Calculations on orthorhombic Rh3Li in Imm2 (axes a < c < b) with RPBE yield an a of 2.695 Å, a b-axis length of 8.714 Å and a c-axis lattice parameter of 4.722 Å.

With GGA-PBEsol, we obtain for Be-substituted polar orthorhombic Hf0.5Zr0.5O2 with Be on 3.12% of cation sites and 1.56% of the O sites vacant to compensate it ((001) film at -2% biaxial strain, one quasi-random Zr16Hf15BeO63 cell) (remark: not checked against measurements) a lattice constant a of 5.132 Å, a b-axis length of 4.932 Å and a c-axis lattice parameter of 5.141 Å.

Calculations on cubic TlHg in Pm-3m with GGA-PBEsol yield an a of 3.750 Å. When TlHg (Pm-3m) is measured, a = 3.715 Å (diffraction).

Calculations on Sr,W-codoped polar orthorhombic ZrO2 (Pca2₁) with 3.12% Sr and 3.12% W on the cation sites (stress-free, one quasi-random Zr30SrWO64 cell) with r²SCAN+rVV10 (remark: not checked against measurements) yield a lattice constant a of 5.283 Å, a b-axis length of 5.074 Å and a c-axis lattice parameter of 5.098 Å.

With HSE, we obtain for Al-substituted wurtzite Zn0.67Mg0.33O (cation-site fraction 8.33%) with compensating cation vacancies (cation-site fraction 4.17%) (stress-free, one quasi-random Zn26Mg16Al4O48 cell) (remark: not checked against measurements) a lattice constant a of 3.242 Å and a c-axis lattice parameter of 5.118 Å.

With r²SCAN+rVV10, we obtain for Ca/Hf co-substituted wurtzite GaN with cation-site fractions of 8.33% Ca and 8.33% Hf ((0001) film at +2% biaxial strain, one quasi-random Ga40Ca4Hf4N48 cell) (remark: not checked against measurements) a lattice constant a of 3.328 Å and a c-axis lattice parameter of 5.147 Å.

With GGA-PBEsol, we obtain for Mg-substituted polar orthorhombic Hf0.5Zr0.5O2 with Mg on 3.12% of cation sites and 1.56% of the O sites vacant to compensate it ((001) film at +2% biaxial strain, one quasi-random Zr16Hf15MgO63 cell) (remark: not checked against measurements) a lattice constant a of 5.339 Å, a b-axis length of 5.134 Å and a c-axis lattice parameter of 5.009 Å.

With r²SCAN+rVV10, we obtain for gadolinium-doped wurtzite Ga0.75Sc0.25N (8.33% of cation sites) (stress-free, one quasi-random Ga32Sc12Gd4N48 cell) (remark: not checked against measurements) a lattice constant a of 3.329 Å and a c-axis lattice parameter of 5.213 Å.

Calculations on Sr5Ti4O13 (Ruddlesden-Popper) ((001) film at +0.5% biaxial strain, space group Cc, the ideal Ruddlesden-Popper cell's axes a ≤ b) with GGA-PBEsol (remark: not checked against measurements) yield an a of 3.905 Å, a cell length b of 3.905 Å, a c-axis lattice constant of 35.690 Å, a cell volume divided by the number of formula units of 272.15 Å3 and an average M–X–M angle between connected octahedra of 174.4 deg.

Calculations on Be-substituted polar orthorhombic HfO2 with Be on 9.38% of cation sites and 4.69% of the O sites vacant to compensate it (stress-free, one quasi-random Hf29Be3O61 cell) with GGA-PBEsol (remark: not checked against measurements; the polar phase is strongly distorted; a more distorted form of the stress-free polar phase is lower) yield a lattice constant a of 5.196 Å, a b-axis length of 5.035 Å and a c-axis lattice parameter of 5.019 Å.

With r²SCAN+rVV10, we obtain for Gd-substituted polar orthorhombic Hf0.5Zr0.5O2 with Gd on 18.8% of cation sites and 4.69% of the O sites vacant to compensate it (stress-free, one quasi-random Hf13Zr13Gd6O61 cell) (remark: not checked against measurements; the polar phase is strongly distorted; a more distorted form of the stress-free polar phase is lower) a lattice constant a of 5.253 Å, a b-axis length of 5.141 Å and a c-axis lattice parameter of 5.151 Å.

Calculations on Al0.67Sc0.33N:Lu (8.33 cat%), layered hexagonal structure with the layers fixed flat (stress-free, one quasi-random Al28Sc16Lu4N48 cell) with DFT-LDA (remark: not checked against measurements) yield a lattice constant a of 3.453 Å and a c-axis lattice parameter of 4.296 Å.

Calculations on wurtzite ZnO with Be on 50% of the cation sites (stress-free, one quasi-random Zn24Be24O48 cell) with DFT-LDA (remark: not checked against measurements) yield a lattice constant a of 2.929 Å and a c-axis lattice parameter of 4.741 Å.

With r²SCAN, we obtain for wurtzite AlN with Li on 8.33% of the cation sites and Si on 16.7% of the cation sites (stress-free, one quasi-random Al36Si8Li4N48 cell) (remark: not checked against measurements) a lattice constant a of 3.087 Å and a c-axis lattice parameter of 4.955 Å.

Calculations on L12 Rh3Ta in Pm-3m with r²SCAN yield an a of 3.865 Å. In experiments on Rh3Ta (Pm-3m), a = 3.86 Å.

Calculations on Al,Nb-codoped polar orthorhombic HfO2 (Pca2₁) with 6.25% Al and 6.25% Nb on the cation sites ((001) film at -2% biaxial strain, one quasi-random Hf28Al2Nb2O64 cell) with r²SCAN+rVV10 (remark: not checked against measurements) yield a lattice constant a of 5.130 Å, a b-axis length of 4.879 Å and a c-axis lattice parameter of 5.087 Å.

With GGA-PBEsol, we obtain for zinc blende Al0.75Sc0.25N with La on 4.17% of the cation sites (stress-free, one quasi-random Al34Sc12La2N48 cell) (remark: not checked against measurements) a lattice constant a of 4.541 Å.

With r²SCAN+rVV10, we obtain for Mg/Ge co-substituted wurtzite GaN with cation-site fractions of 4.17% Mg and 4.17% Ge (stress-free, one quasi-random Ga44Mg2Ge2N48 cell) (remark: not checked against measurements) a lattice constant a of 3.181 Å and a c-axis lattice parameter of 5.177 Å.

Calculations on Y,Nb-codoped polar orthorhombic Hf0.5Zr0.5O2 (Pca2₁) with 12.5% Y and 12.5% Nb on the cation sites (stress-free, one quasi-random Hf12Zr12Y4Nb4O64 cell) with GGA-PBEsol (remark: not checked against measurements) yield a lattice constant a of 5.256 Å, a b-axis length of 5.052 Å and a c-axis lattice parameter of 5.078 Å.

Calculations on rs-AlN doped with 2.08 cation% Be and 2.08 anion% O (stress-free, one quasi-random Al47BeN47O cell) with r²SCAN (remark: not checked against measurements) yield a lattice constant a of 4.035 Å.

Calculations on monoclinic Ga2O3 in C2/m (β-gallia-type structure, axes b < c < a, β = 104°) with RPBE yield an a of 12.606 Å, a b-axis length of 3.111 Å, a c-axis lattice parameter of 5.931 Å and a β angle of 103.67 deg.

With DFT-LDA, we obtain for perovskite SrTiO3 with 2 La for Sr and 1 Sr vacancy in 8 formula units (lowest arrangement found, stress-free, space group P-4m2, pseudocubic axes a ≤ b ≤ c) (remark: not checked against measurements) an a of 3.836 Å, a cell length b of 3.836 Å, a c-axis lattice constant of 3.860 Å, a cell volume divided by the number of formula units of 56.82 Å3 and an average M–X–M angle between connected octahedra of 167.8 deg.

Calculations on Mg/Ti co-substituted wurtzite GaN with cation-site fractions of 8.33% Mg and 8.33% Ti ((0001) film at 0% biaxial strain, one quasi-random Ga40Mg4Ti4N48 cell) with r²SCAN+rVV10 (remark: not checked against measurements) yield a lattice constant a of 3.204 Å and a c-axis lattice parameter of 5.173 Å.

Calculations on layered hexagonal (held flat) Al0.67Sc0.33N with Be on 18.8% of the cation sites and compensating vacancies on 6.25% of the N sites (stress-free, one quasi-random Al23Sc16Be9N45 cell) with r²SCAN (remark: not checked against measurements) yield a lattice constant a of 3.411 Å and a c-axis lattice parameter of 4.267 Å.

With HSE, we obtain for indium-doped wurtzite Al0.75Sc0.25N (12.5% of cation sites) (stress-free, one quasi-random Al30Sc12In6N48 cell) (remark: not checked against measurements) a lattice constant a of 3.267 Å and a c-axis lattice parameter of 5.110 Å.

With r²SCAN, we obtain for hexagonal Al4Zr5 in P6_3/mcm an a of 8.443 Å and a c-axis lattice parameter of 5.794 Å. Experiment gives Al4Zr5 (P63/mcm) a = 8.447, c = 5.81 Å.

With HSE, we obtain for Ga/Gd co-substituted wurtzite AlN with cation-site fractions of 16.7% Ga and 16.7% Gd (stress-free, one quasi-random Al32Ga8Gd8N48 cell) (remark: not checked against measurements) a lattice constant a of 3.244 Å and a c-axis lattice parameter of 5.138 Å.

With r²SCAN, we obtain for cubic zinc-blende Al0.67Sc0.33N with 12.5% of the cations substituted by La (stress-free, one quasi-random Al26Sc16La6N48 cell) (remark: not checked against measurements) a lattice constant a of 4.679 Å.

With r²SCAN, we obtain for cubic Ga2Au in Fm-3m an a of 6.0985 Å. In the lab, it shows a = 6.075 Å (fluorite type).

With GGA-PBEsol, we obtain for layered hexagonal (held flat) GaN with Lu on 4.17% of the cation sites (stress-free, one quasi-random Ga46Lu2N48 cell) (remark: not checked against measurements) a lattice constant a of 3.334 Å and a c-axis lattice parameter of 4.708 Å.

Calculations on tetragonal Mo5As4 in I4/m with r²SCAN yield an a of 9.621 Å and a c-axis lattice parameter of 3.295 Å. In experiments on Mo5As4 (I4/m), a = 9.595, c = 3.284 Å (powder, X-ray diffraction).

Calculations on Ca/Sn co-substituted wurtzite GaN with cation-site fractions of 8.33% Ca and 8.33% Sn (stress-free, one quasi-random Ga40Ca4Sn4N48 cell) with r²SCAN (remark: not checked against measurements) yield a lattice constant a of 3.260 Å and a c-axis lattice parameter of 5.270 Å.